Calculated properties

formula; symmetry; system; experiment; theory; remark; result
platinum tin antimonide (Pt2SnSb3); Pm, No. 6; Pb-on-Sb substitution (Pb_Sb) (site 3 of 3), 16.7% Pb; -; r2SCAN; -; "lattice parameter a 5.416 Å; lattice constant b 3.951 Å; unit-cell edge length c 6.709 Å; mean dopant-site bond length (CN = 4) 2.823 Å; lattice volume change on a per-atom basis 1.115 %"
intermetallic Sc6Ru4CuAu; I4/mmm, No. 139; -; -; PBEsol; -; V/N 17 A^3/atom
zirconium nickel silicide (Zr3Ni4Si2); P-62m, No. 189; (10-10) surface plane, 10.9 Å film; -; r²SCAN+rVV10; -; specific surface energy 2.5 J/m²
RbSO2H; C2/m, No. 12; -; -; DD-RSH-CAM; -; "theoretical maximum gap around the Fermi energy 6.971 eV; theoretical gap between the highest occupied and lowest unoccupied levels 6.971 eV"
VAu3; P4/nmm; -; -; PET-OMAD-S (machine-learned potential); -; E_f 0.0 eV per atom
cadmium zinc oxide (Cd3ZnO4); Pmn21, No. 31; Au-on-Zn substitution (Au_Zn), 1 in 4; -; PET-OMat-S (machine-learned potential); -; substitutional energy 4.1 eV
intermetallic In9SnBi2; P4/mmm, No. 123; neutral In vacancy (V_In) (site 4 of 4), 24-atom cell, from the pure elements; -; SevenNet-l3i5 (machine-learned potential); doubtful: it relaxed to a cell whose proportions differ from the given one's by over 8%; E_form 0.2 eV
cesium rubidium palladium hydride (Cs3RbPd2H8); P-4, No. 81; -; -; SCAN; -; CBM effective mass 1.09 m_0
vanadium germanide (V5Ge); Cmmm, No. 65; -; -; PET-OMAD-S (machine-learned potential); -; V/N 13 A^3/atom
chalcopyrite CuInSe2; I-42d; -; band gap 1.02 eV (chalcopyrite, 300 K); HSE06; -; "theoretical maximum gap around the Fermi energy 0.771 eV; theoretical gap between the highest occupied and lowest unoccupied levels 0.771 eV"
BiTeCl; P63mc; -; band gap 0.77 eV (an absorption edge that doping may raise slightly, at 5 K, by infrared transmission, on thin flakes); HSE06@PBE; -; theoretical lowest direct band-gap energy E_dir 1.771 eV
L12 Co3V; -; Pb-on-Co substitution (Pb_Co), 1 in 24; -; HSEsol; -; density of states N(E) averaged over approximately EF ± 0.4 eV 0.377 states/eV per atom